DFT results

Li2BeF4 (space group Fddd) by r2SCAN+rVV10 → volume per atom 9.2 Å³/atom [experiment: Li2BeF4 (R-3): volume 10.82 Å³/atom (diffraction)]
Ta3WS8 (space group P63/mmc) by DFT-r2SCAN → plasma energy (minimum over polarisation directions) 0.50 eV, solar-weighted absorptance of a planar surface 70 %, −ε_1/ε_2 at 633 nm 0.00, reflectance at 633 nm 22 %, visible light transmittance of a film 10 nm thick 73 %, difference in %R between polarizations (λ = 633 nm) 9 points
Ge1 Hf1 Te1 (space group No. 129) by phonons alone in r2SCAN, at 300 K → electronic mean free path ℓ at T = 300 K calculated with r²SCAN 17.8 nm
Ca1 O4 Pb1 Sr2 (space group No. 42) by DFT-r2SCAN → largest principal effective mass of holes 5.506 m_e, splitting between the top two valence bands at the VBM 2.10 eV
Au2 Ba1 Si2 (space group No. 139) by linear response in r2SCAN → EPC constant λ 0.63
MgAl6Si4 (space group R-3c) by DFT-r2SCAN → density ρ 2.57 g/cm³, formation energy with respect to competing phases 293 meV atom⁻¹, E_coh 3.55 eV atom⁻¹, N(E_F) 0.43 per eV per atom
Ca1 N2 Zr1 (space group No. 166) by DD-r2SCANH with spin-orbit coupling → offset of the lowest direct gap above the band gap computed with DD-r²SCANH 0.69 eV
F7 Ge1 K3 (space group No. 127) by DFT-r2SCAN → volume per atom 15.3 Å³/atom
double perovskite Cs2AgAuCl6 (space group No. 139) by DFT-r2SCAN → optical permittivity ε_opt 8.82
NbHSe2 (space group R3m) by r2SCAN+rVV10 → formation enthalpy -0.88 eV atom⁻¹
C1 Ir7 Tc2 (space group No. 156) by DFT-r2SCAN → formation enthalpy -0.03 eV atom⁻¹
lead hexachloroplatinate (space group No. 166) by r2SCAN+rVV10 → formation enthalpy -0.93 eV atom⁻¹
CuRh2Se4 (space group Fd-3m) by DFT-r2SCAN → line resistivity at 8 nm linewidth and 300 K (square cross-section, r2SCAN) 240.9 μΩ·cm
Cr2 Cs2 O7 (space group No. 12) by DFT-r2SCAN → formation enthalpy -2.01 eV atom⁻¹ [experiment: Cr2 Cs2 O7 (phase not stated): formation enthalpy -499.24 kcal/mol (298 K)]
thallium aluminum molybdate (space group No. 164) by DFT-PBEsol → formation enthalpy -2.11 eV atom⁻¹
metaboric acid (space group No. 33) by DFT-r2SCAN → formation enthalpy -1.94 eV atom⁻¹ [experiment: HBO2 (phase not stated): formation enthalpy -794.25 kJ/mol (298.15 K)]